CrSiS3 (R-3, rhombohedral) by PBE => heat of formation -0.63 eV per atom
Ti3GaB2 (Pmmm, orthorhombic) by r2SCAN => heat of formation -0.74 eV per atom
Li5NS (P4/mmm, tetragonal) by r²SCAN+rVV10 => heat of formation -0.89 eV per atom
NaLi5B2N4 (P2/m, monoclinic) by r2SCAN => heat of formation -0.90 eV per atom
NbSeI3 (C2/c, monoclinic) by r²SCAN+rVV10 => heat of formation -0.63 eV per atom
BaAg2PbS3 (R3m, rhombohedral) by HSE06 => heat of formation -0.88 eV per atom
PbBiTe2Br (R3m) by r²SCAN+rVV10 => heat of formation -0.53 eV per atom
manganese telluride (MnTe) (P63/m, hexagonal) by PBEsol => heat of formation -0.12 eV per atom [lab value: MnTe (P63/mmc): formation enthalpy -111.3 kJ/mol (powder, 298 K, calorimetry)]
Rb2MgHgBr6 (P4/m, tetragonal) by r2SCAN => heat of formation -1.47 eV per atom
silicon carbide (SiC) (P42/mnm, tetragonal) by PBE => heat of formation -0.12 eV per atom [lab value: SiC (cubic, beta, F-43m): formation enthalpy -65.3 kJ/mol (298.15 K)]
RaMg2As2 (P-3m1, trigonal) by r2SCAN => heat of formation -1.08 eV per atom
Y2OsTl (P4/mmm) by r2SCAN => heat of formation -0.36 eV per atom
LaCoAl3 (I4mm), no spin by r2SCAN => heat of formation -0.37 eV per atom
barium cobalt niobate (Ba3CoNb2O9) (P-3m1, trigonal) by r2SCAN => heat of formation -2.96 eV per atom
ThSbSe (P4/nmm, tetragonal) by HSEsol => heat of formation -1.47 eV per atom
TbMnO3 (Pnma) by r²SCAN+U => heat of formation -3.06 eV per atom
KCaFe4As4 (P4/mmm) by r²SCAN+rVV10 => heat of formation -0.46 eV per atom
BaInSn (P-6m2) by r2SCAN => heat of formation -0.69 eV per atom
LiNbSe2 (P31m, trigonal) by r²SCAN+rVV10 => heat of formation -1.20 eV per atom
SrCu2O2 (I41/amd, tetragonal) by r²SCAN+rVV10 => heat of formation -1.55 eV per atom
MgBeSi3C4 (P3m1) by PBE => heat of formation -0.07 eV per atom
Li2Be(CO3)2 (R3, rhombohedral) by r2SCAN => heat of formation -1.92 eV per atom
AgIrF7 (Imma, orthorhombic) by r2SCAN => heat of formation -1.55 eV per atom
K5AuAs2 (P63/mmc, hexagonal) by r²SCAN+rVV10 => heat of formation -0.55 eV per atom
KCr3O6 (C2/m, monoclinic) by r²SCAN+U => heat of formation -2.17 eV per atom
CuB3As2S2 (P-4m2) by r2SCAN => heat of formation -0.20 eV per atom
Ho3WN4 (Fm-3m, cubic), no spin by r2SCAN => heat of formation -1.39 eV per atom
InSbS3 (Pnma, orthorhombic) by rev-vdW-DF2 => heat of formation -0.47 eV per atom
ZnHfNb2O8 (P2, monoclinic) by r2SCAN => heat of formation -2.93 eV per atom
PdRuF7 (P21, monoclinic) by r²SCAN+rVV10 => heat of formation -1.75 eV per atom
Cu2GaAlSe4 (I-42m, tetragonal) by r²SCAN+rVV10 => heat of formation -0.64 eV per atom
Al3VO6 (Pc, monoclinic) by PBE => heat of formation -2.74 eV per atom